Calculated properties

cubic CsMnF3 (Pm-3m) | WC | total magnetic moment per atom 0.0 μ_B/atom
cesium hexafluoromanganate(IV) (#225) | DFT-PBEsol | total magnetic moment per atom 0.3 μ_B/atom
NiIn2O4 (nickel indium oxide) (#139) | DFT-PBEsol | total magnetic moment per atom 0.1 μ_B/atom
MnS2 (Pnnm), +1.5% uniaxial strain along [100] | DFT-r2SCAN | total magnetic moment per atom 0.0 μ_B/atom
CoCuAl2 intermetallic (#123), uniaxial strain ε = -0.75% along [100] | AM05 | total magnetic moment per atom 0.0 μ_B/atom
Ba2BiVO6 (barium bismuth vanadium oxide) (#6) | DFT-PBE | total magnetic moment per atom 0.0 μ_B/atom
stannite copper manganese tin sulfide (#121), -0.75% isotropic strain within the (001) plane | HSEsol | total magnetic moment per atom 0.6 μ_B/atom; vs measured: unstrained Cu2MnSnS4 (I-42m): saturation moment per atom 0.5875 μB (in a saturating field, 1.4 K, vibrating-sample magnetometry)
Nb2VN3 (niobium vanadium nitride) (#71) | DFT-PBEsol | total magnetic moment per atom 0.1 μ_B/atom
Ca3Mn2O8 (calcium manganese oxide) (#166) | DFT-HSE06 | total magnetic moment per atom 0.3 μ_B/atom
L10 NiFe (P4/mmm), -2% biaxial strain in the (001) plane | DFT (LDA) | total magnetic moment per atom 1.5 μ_B/atom; vs measured: unstrained Fe0.5Ni0.5 (alloy, Fm-3m): saturation moment per atom 1.56 μB (single crystal, 300 K, disordered, volume magnetization)
V2S3Te (Imm2) | PBE+D3(BJ) | total magnetic moment per atom 0.1 μ_B/atom
NiBr2 (R-3m), +2.4% biaxial strain in the (0001) plane, other dimensions held | vdW-DF-C09 | total magnetic moment per atom 0.7 μ_B/atom